Calculated properties

Calculations on Ti3Te4 [C2/m, #12] with PET-OMat-S (machine-learned potential) yield a heat of formation of -0.7 eV atom⁻¹.
With MACE-MPA-0 (machine-learned potential), we obtain for ordered Li2Se0.25S0.75 [Pm-3m, #221] a heat of formation of -1.3 eV atom⁻¹.
With DFT-PBE, we obtain for Sn2GeSi5 [Pm] a heat of formation of 0.1 eV atom⁻¹.
Calculations on a free-standing 2D crystal of NbWSe4 [Cm, #8] (1-layer slab) with r2SCAN+SOC (remark: doubtful: it includes the strain energy of another functional's geometry) yield a heat of formation of -0.8 eV atom⁻¹.
With PET-MAD-S 1.6 (machine-learned potential), we obtain for a free-standing 2D crystal of ordered GeTe0.75Se0.25 (remark: doubtful: it relaxed to a cell whose proportions differ from the given one's by over 8%) a heat of formation of 0.0 eV atom⁻¹.
Calculations on Ge2MoCrTe6 [R3] with SevenNet-l3i5 (machine-learned potential) (remark: doubtful: it includes the strain energy of another functional's geometry) yield a heat of formation of -0.1 eV atom⁻¹.
Calculations on Sn3Te2 [P21/m] with DFT-PBEsol (remark: doubtful: it includes the strain energy of another functional's geometry) yield a heat of formation of -0.1 eV atom⁻¹.
Calculations on In4Ga2P3SbAs2 [Cm] with MACE-MPA-0 (machine-learned potential) yield a heat of formation of -0.2 eV atom⁻¹.
Calculations on polar orthorhombic zirconium oxide with DFT-PBEsol (remark: doubtful: it includes the strain energy of another functional's geometry) yield a heat of formation of -3.5 eV atom⁻¹. Experimentally, ZrO2 (baddeleyite, P21/c) has a formation enthalpy of -1100.6 kJ/mol (298 K).
Calculations on rock-salt titanium mononitride with DFT-PBE (remark: doubtful: it includes the strain energy of another functional's geometry) yield a heat of formation of -1.7 eV atom⁻¹. As measured, it has a formation enthalpy of -338 kJ/mol (cubic, 298 K).
Calculations on TiTaGe2Si2 [F222] with PET-MAD-S 1.6 (machine-learned potential) yield a heat of formation of -0.4 eV atom⁻¹.
Calculations on β-quartz germanium oxide with DFT (r2SCAN) yield a heat of formation of -1.7 eV atom⁻¹. Experiment gives GeO2 (phase not stated) a formation enthalpy of -580 kJ/mol (298 K).
Calculations on rock-salt tin(II) selenide [Fm-3m, #225] with PET-OMat-S (machine-learned potential) yield a heat of formation of -0.4 eV atom⁻¹. Measurements on SnSe (Pnma) find a formation enthalpy of -88.7 kJ/mol (298.15 K).
With PW91, we obtain for Zr2Ag [I4/mmm, #139] (remark: doubtful: it includes the strain energy of another functional's geometry) a heat of formation of -0.1 eV atom⁻¹.
Calculations on ordered YSc0.5Al0.5N2 [P2/m, #10] with PET-OMat-S+D3(BJ) (machine-learned potential) yield a heat of formation of -1.7 eV atom⁻¹.
With LAK, we obtain for WMoO6 [Pmc21] (remark: doubtful: it includes the strain energy of another functional's geometry) a heat of formation of -2.2 eV atom⁻¹.
With DFT-PBEsol, we obtain for Na3TaNb2O9 [Amm2] a heat of formation of -2.6 eV atom⁻¹.
Calculations on R-Nb2O5 [C2/m] with DFT (r2SCAN) yield a heat of formation of -2.9 eV atom⁻¹. When Nb2O5 (high-temperature form, P2/m) is measured, the formation enthalpy is -454 kcal/mol (298 K).
Calculations on hexagonal molybdenum(IV) telluride with DFT (r2SCAN) (remark: doubtful: it includes the strain energy of another functional's geometry) yield a heat of formation of -0.3 eV atom⁻¹. In the lab, MoTe2 (P21/m) shows a formation enthalpy of -84 kJ/mol (powder, 298.15 K, quoted from O'Hare and Hope).
With DFT (r2SCAN), we obtain for Sc3B5As4P4 [Pm, #6] (remark: doubtful: it includes the strain energy of another functional's geometry) a heat of formation of -0.4 eV atom⁻¹.
Calculations on Fe3Co2Ni [Cmmm, #65] with DFT-PBEsol yield a heat of formation of 0.0 eV atom⁻¹.
With DFT-PBEsol, we obtain for K2RbAu3Sb2 [R3m, #160] a heat of formation of -0.4 eV atom⁻¹.
Calculations on GaAl2P2As [Cm, #8] with DFT (r2SCAN) yield a heat of formation of -0.6 eV atom⁻¹.
With DFT-PBE, we obtain for cubic cesium lead tribromide a heat of formation of -1.4 eV atom⁻¹.